Simulation summary

- alpha-Ga4GeO8 (space group C2/m): PBEsol lattice constant a 12.25 Å, lattice constant b 3.015 Å, lattice constant c 9.409 Å; vs measured: a = 12.169, b = 3.005, c = 9.414 Å (diffraction, on the paper's own axes)
- hexagonal tantalum niobium nitride (TaNbN2) (space group P-6m2): PBEsol lattice constant a 2.951 Å, lattice constant c 5.537 Å, density 12.01 g/cm³, mean distance to the nearest neighbour 2.193 Å, mean distance from N to its 6 nearest neighbours 2.195 Å
- ScInAlN3 (space group Cc): PBE lattice constant a 10.27 Å, lattice constant b 5.912 Å, lattice constant c 5.335 Å, density 4.690 g/cm³, mean distance to the nearest neighbour 1.987 Å, β of the conventional cell 90.17 °
- triclinic Sr12Si8Sb15Se (space group P1): r²SCAN lattice constant a 9.709 Å, lattice constant b 10.28 Å, lattice constant c 13.31 Å
- K2NaCl3 (space group P-3m1), Pb substituting for Na, 1 in 4: PBE lattice constant a 4.463 Å, lattice constant c 10.46 Å, mean distance from the doped site to its 6 nearest neighbours 3.132 Å, change in volume per atom 3.387 %
- Ge3Si3N8 (space group Pm), Al substituting for Si (site 2 of 3), 1 in 6: PBEsol lattice constant a 7.858 Å, lattice constant b 3.007 Å, lattice constant c 7.924 Å, mean distance from the doped site to its 4 nearest neighbours 1.829 Å, change in volume per atom 1.715 %
- Sn2SbCl (space group R-3m): PBE lattice constant a 4.488 Å, lattice constant c 21.10 Å, density 5.340 g/cm³, mean distance to the nearest neighbour 3.103 Å, mean distance from Cl to its 6 nearest neighbours 3.192 Å
- Ti3Co20B6 (space group Fm-3m): PBE lattice constant a 10.49 Å; vs measured: a = 10.542 Å (Cr23C6 type (tau))
- Ga4AlSb5 (space group Cm), As substituting for Sb (site 1 of 5), 1 in 15: LDA lattice constant a 7.382 Å, lattice constant b 4.267 Å, lattice constant c 17.55 Å, mean distance from the doped site to its 4 nearest neighbours 2.485 Å, change in volume per atom -1.340 %
- WVSe4 (space group P-6m2), Nb substituting for W, 1 in 4: PBE+D3(BJ) lattice constant a 3.307 Å, lattice constant c 12.45 Å, mean distance from the doped site to its 6 nearest neighbours 2.567 Å, change in volume per atom 0.552 %
- rhombohedral gallium aluminum antimonide (GaAlSb2) (space group R3m): PBE lattice constant a 4.399 Å, lattice constant c 21.55 Å
- tetragonal hafnium zirconium oxide (HfZr4O10) (space group I4/m): PBEsol lattice constant a 8.000 Å, lattice constant c 5.059 Å, density 7.215 g/cm³, mean distance to the nearest neighbour 2.187 Å, shortest distance between two atoms 2.183 Å
- Cd2SSe (space group Pm), P substituting for Se (site 2 of 4), 1 in 8: PBE lattice constant a 6.991 Å, lattice constant b 4.232 Å, lattice constant c 14.92 Å, mean distance from the doped site to its 4 nearest neighbours 2.536 Å, change in volume per atom -0.850 %
- tetragonal InP (indium phosphide) (space group I-4m2), under +2% of biaxial strain in the (001) plane: PBEsol lattice constant a 4.233 Å, lattice constant c 5.762 Å
- Si2CGe (space group Cm), N substituting for C (site 1 of 2), 25% N: PBEsol lattice constant a 11.17 Å, lattice constant b 3.788 Å, lattice constant c 6.011 Å, mean distance from the doped site to its 4 nearest neighbours 2.110 Å, change in volume per atom 5.311 %
- rhombohedral SnSi3Ge4 (space group R3m), As_{Ge} (site 2 of 4), 6.25% As: LDA lattice constant a 3.997 Å, lattice constant c 39.08 Å, mean distance from the doped site to its 4 nearest neighbours 2.525 Å, change in volume per atom 0.292 %